Calculated properties

Measurements on NbSi2 (P6222) find a volume of 14.60 Å³/atom (diffraction). At the HSEsol level, NbSi2 (space group Cmcm) shows a volume of 15 Å³ per atom.
At the hybrid DFT (HSE06) level, AlGa2N2Sb (space group Cm) shows a volume of 15 Å³ per atom.
According to DFT (PBEsol), NiPtIrZr (space group Pmmm) has a volume of 15 Å³ per atom.
According to DFT-LDA, IrNaK2H6 (space group Fm-3m) (+1.6% (110) biaxial strain) has a volume of 12 Å³ per atom.